When monoclinic ordered PdNi₃Ge₃.₅Si₀.₅ (Pm) ((001)-plane biaxial strain: +1%) is calculated with SevenNet-0 (machine-learned potential), the cell volume per atom is 14.2 Å3/atom.

We ran rev-vdW-DF2 on hexagonal WOSe (P6̄m2) and found that its cell volume per atom is 15.7 Å3/atom.

We ran MACE-MPA-0 (machine-learned potential) on cubic Cs₂FeCdGe₆N₆ (Fm3̄m) and found that its cell volume per atom is 32.2 Å3/atom.

When MoWS4 (P-6m2) (at 1 GPa) is calculated with PBE+D3(BJ), the cell volume per atom is 17.0 Å3/atom.

When tetragonal Zr₃NbN₄ (P4/mmm) is calculated with PBE, the cell volume per atom is 11.8 Å3/atom.

When trigonal ZrSe₂ (P3̄m1) (at a pressure of 3 GPa) is calculated with LDA, the cell volume per atom is 22.2 Å3/atom.

When ilmenite-type LiNbO₃ (R3̄) is calculated with PBE, the cell volume per atom is 11.4 Å3/atom. Experimentally, it has a volume of 11.26 Å³/atom (diffraction).

We ran SevenNet-l3i5 (machine-learned potential) on tetragonal Ag₂Cu₂PF (P4mm) (at a pressure of 5 GPa) and found that its cell volume per atom is 13.9 Å3/atom.